formula & space group & case & method & volume [Å³/atom] & experiment \\
\hline
cubic BaF$_{2}$ & - & CaF2-type starting structure & PET-MAD-S 1.6 (machine-learned potential) & 19.8 & volume = 19.86 Å³/atom (diffraction) \\
AlNbO4 & Cmmm & - & SCAN+rVV10 & 10.2 & - \\